First-principles data

DFT (r2SCAN) run on CdZnMg₂SeTe₃ [No. 6] finished: calculated direct band gap = 1.979 eV
OFR2 run on Ga₃AlAg₄Te₈ [No. 5] finished: calculated direct band gap = 0.634 eV
hybrid DFT (HSE06) run on AgF, sheet, -1% biaxial strain in its plane finished: calculated direct band gap = 2.992 eV
AM05 run on Ge3Si7 [Cm] finished: calculated direct band gap = 0.862 eV
DD-RSH-CAM run on mercuric fluoride [No. 136] finished: calculated direct band gap = 4.697 eV
hybrid DFT (HSE06) run on CuLaO₂ [No. 194] finished: calculated direct band gap = 4.008 eV, 50th-percentile optical transition energy = 8.855 eV
hybrid DFT (HSE06) run on MnNa₂SiSe₄ [No. 81] finished: calculated direct band gap = 2.897 eV, maximum atom-resolved spin moment = 4.421 μB
r²SCAN+rVV10 run on CSe2 [Pa-3], at 1 GPa finished: calculated direct band gap = 2.512 eV
hybrid DFT (HSE06) run on AlIn₄P₃Sb₂ [No. 44], external pressure of 4 GPa finished: calculated direct band gap = 1.020 eV
DFT (PBEsol) run on FeRuTiGe [No. 216] (remark: doubtful: the gap is so narrow that the bands may be crossed or inverted) finished: calculated direct band gap = 0.119 eV
r²SCAN+D3(BJ) run on ScSeCl [Pmmn] finished: calculated direct band gap = 1.770 eV
hybrid DFT (HSE06) run on Cu₃Na₃Sb₂Se₂S₆ [No. 1] finished: calculated direct band gap = 1.392 eV
HSE06+D3 run on triclinic niobium trisulfide, [100], [010] shear strain component = +1.5% finished: calculated direct band gap = 1.484 eV, E_strained − E_unstrained = 0.482 meV atom⁻¹, shear stress τ = 0.542 GPa; vs measured: unstrained NbS3 (type II, P21/m): band gap 0.38 eV (Peierls (CDW) gap 2Δ, below the Peierls transition, resistivity)
mBJ run on ZnNa₄P₂ [No. 166] finished: calculated direct band gap = 2.362 eV
TASK run on Nb₂GaAlO₈ [No. 8], +0.5% [001] uniaxial strain finished: calculated direct band gap = 4.732 eV
GW (G₀W₀@HSE06) run on CuNCO [No. 11], biaxially strained by +0.75% in the (001) plane finished: calculated direct band gap = 5.312 eV
DFT (r2SCAN) run on Te₂O₃F₂ [No. 2], +1.2% [100] uniaxial strain finished: calculated direct band gap = 3.968 eV
rMGGAC run on monoclinic benzene (C6H6) [P21/c] finished: calculated direct band gap = 4.980 eV
DD-r²SCANH run on In2Si2O7 [Fd-3m] finished: calculated direct band gap = 5.369 eV
HSE06+D3(BJ) run on InScTe₃ [No. 36] finished: calculated direct band gap = 1.269 eV
GFN1-xTB (tight binding) run on HfSi₅N₈ [No. 82] finished: calculated direct band gap = 2.090 eV
QSGW run on KNCO [No. 160] finished: calculated direct band gap = 9.036 eV
hybrid DFT (HSE06) run on ScHgCuTe₃ [No. 8] finished: calculated direct band gap = 1.602 eV
revM11 run on AlGa₃Se₃S [No. 156], biaxially strained by +1.5% in the (0001) plane finished: calculated direct band gap = 6.157 eV
WC run on Cd₂Pb₂SSe₃ [No. 8] finished: calculated direct band gap = 0.818 eV
DFT (LDA) run on Cs₅HF₄ [No. 12] finished: calculated direct band gap = 3.567 eV
rVV10 run on C₈H₁₀N₁₄O₄ [No. 2], biaxially strained by -1% in the (001) plane finished: calculated direct band gap = 1.914 eV
MN12-SX run on HgZn₅Se₃Te₃ [No. 156] finished: calculated direct band gap = 1.212 eV
SCAN0 run on Ba2HfOS3 [Immm], +1% biaxial strain in the (001) plane finished: calculated direct band gap = 3.549 eV
hybrid DFT (HSE06) run on ZnHg₂BeTe₄ [No. 160] finished: calculated direct band gap = 0.934 eV
DFT (r2SCAN) run on HfCe₂O₆ [No. 164], -2% [0001] uniaxial strain finished: calculated direct band gap = 1.926 eV
hybrid DFT (HSE06) run on barium disilicide [No. 212] finished: calculated direct band gap = 0.384 eV; vs measured: BaSi2 (Pnma): smallest direct gap 1.39 eV (film, 500 nm, 295 K, direct absorption edge from photocurrent spectrum)